Computed values

Crystal	Space group	System	Functional	Remark	Result	observed
Hg3Zn3Se3Te2S	P31m	-	r²SCAN+D3(BJ)	-	formation energy from the elements -0.46 eV per atom	-
rock-salt scandium monosulfide(001) surface	-	7.7-Å-thick slab	DFT-PBEsol	-	mean nearest-neighbor separation 2.491 Å; slab thickness d between the centres of the outermost atoms 5.482 Å; minimum interatomic distance 2.393 Å	-
ThGaSi(100) surface	I-4m2	8.3-Å-thick slab	DFT (r2SCAN)	-	work function 3.87 eV	-
TaPtSe4	P-3m1	In substituting for Pt, 1 in 4	DFT (r2SCAN)	doubtful: it includes the strain energy of another functional's geometry	substitutional energy 0.45 eV	-
LiBiHf2O6	R3	-	DFT-PBEsol	-	reciprocal of the direction-averaged inverse hole effective mass 2.241 m_0	-
ZrMoS4	P-6m2	Ti substituting for Zr, 1 in 4	DFT (r2SCAN)	doubtful: it includes the strain energy of another functional's geometry	substitutional energy 0.30 eV	-
manganese(II) oxide	-	film, in (001) orientation,, approx. thickness 11 Å, Co instead of the outermost Mn	DFT-PBEsol	-	calculated band-gap energy 0.00 eV	-
Co2PtPd	Pmmm	-	EAM (force field)	-	minimum optical phonon frequency ω_min at the Γ point (imaginary modes negative) 87.42 cm-1	-
NiCuAl2	P4/mmm	-	MACE-MPA-0 (machine-learned potential)	-	C44 92.76 GPa	-
B20 nickel monosilicide(001) surface	P213	4.5-Å-thick slab	DFT-PBEsol	-	electronic DOS in a window of about ±0.2 eV centered on the Fermi energy 0.414 states/eV per atom	-
ZrTiSi4	F222	point defect V_Si^{0} (next to 9 Si, 3 Ti and 2 Zr), 36-atom simulation cell, with respect to the elemental phases	DFT-PBE	doubtful: it includes the strain energy of another functional's geometry	energy of formation 2.09 eV	-
GaAl	Pm	Zn substituting for Al (next to 8 Al and 4 Ga), 1 in 16	DFT-PBEsol	doubtful	substitutional energy 0.14 eV	-
perovskite BaZrS3	Pnma	(100) surface, 14.2 Å film	HSE06@PBE	-	calculated band-gap energy 2.35 eV	bulk BaZrS3 (distorted perovskite, Pnma): band gap = 1.85 eV (ceramic, optical measurement)
MgBC(11-20) surface	P-6m2	10.0-Å-thick slab	DFT-PBEsol	-	mean nearest-neighbor separation 1.870 Å; slab thickness d between the centres of the outermost atoms 9.729 Å; minimum interatomic distance 1.540 Å	-
MgZn5S3Te3	P31m	-	PET-OMAD-S (machine-learned potential)	-	B_0 54 GPa	-
CaPd2Si2	I4/mmm	point defect As_Si, 1-in-10 replacement	DFT-PBE	-	electronic DOS in a window of about ±0.4 eV centered on the Fermi energy 0.498 states/eV per atom	-
V3MoCo4Si4	P-43m	-	DFT-PBE	-	cell volume per atom 13.5 Å3/atom	-
WMoSe4	Pmmn	-	PET-MAD-S 1.6+D3(BJ) (machine-learned potential)	-	cell volume per atom 20.8 Å3/atom	-
InAlN2	I-42d	(110) surface, 6.6 Å film	PBE0@PBE	-	calculated band-gap energy 2.75 eV	Al0.5In0.5N (alloy, wurtzite, P63mc): optical gap = 2.56 eV (film, sputtered on sapphire, degenerate n-type 10^20-10^21 cm-3, Burstein-Moss shifted)
Zn5Se2Te3	Cm	point defect Ga_Zn (site 1 of 5), 1-in-15 replacement	DFT-PBE	-	substitutional energy 0.98 eV	-
Fe2Co3Ni3	Pmmm	-	DFT-PBE	-	electronic DOS in a window of about ±0.4 eV centered on the Fermi energy 0.885 states/eV per atom; spin polarization ratio near the Fermi energy -53.37 %; largest local spin magnetic moment μ_spin 2.726 Bohr magnetons	-
V2CN	P4/mmm	point defect B_C, 1-in-8 replacement	DFT (r2SCAN)	-	electronic DOS in a window of about ±0.4 eV centered on the Fermi energy 0.650 states/eV per atom	-
AlBP2(11-20) surface	P3m1	3.5-Å-thick slab	HSE06@PBE	-	calculated min. direct gap 1.992 eV	-
WZ aluminum arsenide	-	point defect Ge_Al, 1-in-18 replacement	hybrid DFT (HSE06)	doubtful	net spin magnetization integrated over the cell 1 Bohr magnetons	-
SnSiO4(010) surface	Cmmm	12.9-Å-thick slab	DFT-PBE	-	valence band maximum below the vacuum level 7.23 eV	-
NbMoReS6	Cm	freestanding sheet, N = 3 layers	r²SCAN+D3(BJ)	-	cleaving energy 0.46 J/m^2	-
Cu3AgBr4	P-43m	-	PET-MAD-S 1.6+D3(BJ) (machine-learned potential)	-	formation energy from the elements -0.44 eV per atom	-
ZnTe	F-43m	(110) surface, 13.1 Å film	DFT-PBEsol	doubtful: it includes the strain energy of another functional's geometry	surface formation energy 0.34 J/m^2	surface energy = 0.56 J/m² ((110) face, fracture energy, fracture experiments)
lutetium nickel borocarbide(100) surface	I4/mmm	5.1-Å-thick slab	DFT (LDA)	-	mean nearest-neighbor separation 1.799 Å; slab thickness d between the centres of the outermost atoms 3.571 Å; minimum interatomic distance 1.440 Å	-
rock-salt RbCl	Fm-3m	(001) surface, 19.6 Å film	DFT (LDA)	-	CBM depth below vacuum 1.70 eV	RbCl (Fm-3m): electron affinity = 0.5 eV (film, photoelectric yield with synchrotron radiation)
NaCrSSe(11-20) surface	R3m	5.5-Å-thick slab	DFT-PBE	-	magnetic moment per atom 0.75 μ_B/atom	-
TiVO4	Pmn21	-	DFT-PBE	-	lattice parameter a 2.903 Å; cell length b 9.272 Å; c-axis length 4.625 Å; mass per unit volume 4.343 g/cc; mean nearest-neighbor separation 1.905 Å; minimum interatomic distance 1.872 Å	-